DFT results

formula; space group; system; functional; remark; top optical phonon [cm-1]; measured
MoRu; P4/mmm, no. 123; -; r2SCAN meta-GGA; without LO-TO splitting; 212; -
SbIn2P3; P-6m2; -; PET-OMAD-S (machine-learned potential); without LO-TO splitting; 250; -
SnPtS₄; P3m1, no. 156; -0.8% isotropic strain within the (0001) plane; PBE+D3(BJ); without LO-TO splitting; 358; -
Cd5Hg3Te8; Cm; -; Stillinger-Weber (force field); without LO-TO splitting; 200; -
D022 niobium trialuminide; -; [110]–[001] shear strain: +0.75%; GGA-PBEsol; without LO-TO splitting; 360; -
Sc₂H₃P₃O₉; P6₃/m, no. 176; +3.6% isotropic strain within the (0001) plane; SevenNet-0 (machine-learned potential); without LO-TO splitting; 2284; -
Ni₃Co₃Al₂; P-6m2, no. 187; -; SevenNet-l3i5 (machine-learned potential); without LO-TO splitting; 338; -
zeta-Fe2N-type tungsten semicarbide; -; uniaxial strain ∥ [001]: +1.6%, transverse dimensions constant; PET-OMat-S (machine-learned potential); without LO-TO splitting; 692; -
B2 VRu; -; -; optB88-vdW; without LO-TO splitting; 42; -
hexagonal chromium disilicide; -; -; GGA-PBE; without LO-TO splitting; 467; highest zone-centre phonon = 456 cm⁻¹ (the highest Raman-active mode, at 295 K, by Raman spectroscopy, on a single crystal)
Pb₂HfTiO₆; I4/m, no. 87; -; GGA-PBEsol; without LO-TO splitting; 802; -
Li₂Sc₂SiGe₃O₁₂; P1, no. 1; -; rigid-ion Morse (force field); without LO-TO splitting; 1044; -
CsCl-type IrAl; -; -; PET-MAD-S 1.6 (machine-learned potential); without LO-TO splitting; 281; -
ordered Ge₀.₇₅Si₀.₂₅; P3m1, no. 156; [1-100]–[0001] shear strain: +3.6%; GGA-PBE; without LO-TO splitting; 381; -
ordered Mg₀.₅Cd₀.₅Te; P-4m2, no. 115; uniaxial strain ∥ [001]: +2.4%, transverse dimensions constant; SevenNet-l3i5 (machine-learned potential); without LO-TO splitting; 220; -
Hg₂AsBr; R3m, no. 160; -; DFT-LDA; without LO-TO splitting; 199; -
ordered K₀.₅Rb₀.₅Au; Fm-3m, no. 225; -2.4% isotropic strain within the (001) plane; r2SCAN meta-GGA; without LO-TO splitting; 110; -
Al4P3As; Amm2; -; r2SCAN meta-GGA; without LO-TO splitting; 432; -
BePbAs₂; R3m, no. 160; -; PET-MAD-S 1.6 (machine-learned potential); without LO-TO splitting; 425; -
calcite-type indium orthoborate; R-3c, no. 167; -; MACE-MPA-0 (machine-learned potential); without LO-TO splitting; 1171; -
ordered Ge₀.₇₅Sn₀.₂₅; P-6m2, no. 187; -; GFN1-xTB (tight binding); without LO-TO splitting; 240; -
TiNiSi₄; Amm2, no. 38; -; MACE-MPA-0 (machine-learned potential); without LO-TO splitting; 345; -
PbSi2CGe2; P3m1; -; PET-OMat-S (machine-learned potential); without LO-TO splitting; 669; -
GeSi7; Pmm2; at 1 GPa; GGA-PBEsol; without LO-TO splitting; 507; -